Q: What does DFT-LDA give for the (110) surface of CoCuAl2 [P4/mmm] (8.2 Å film)?
A: The net magnetization is 0.00 μ_B/atom.

Task: estimate the GGA-PBE result for a (0001) surface slab of FeCo2 (about 12 Å thick ({111} on the underlying cubic axes), with Pd for the outermost Co) (remark: doubtful).
Answer: net magnetization 1.55 μ_B/atom

Q: What does RPBE give for the (001) surface of NiFe [Cccm] (6.2 Å film)?
A: The net magnetization is 1.78 μ_B/atom.

Q: What does DFT-LDA give for hcp Tb?
A: The net magnetization is 5.90 μ_B/atom.
Measurements on it find a saturation moment per atom of 9.34 μB (low-temperature saturation magnetization).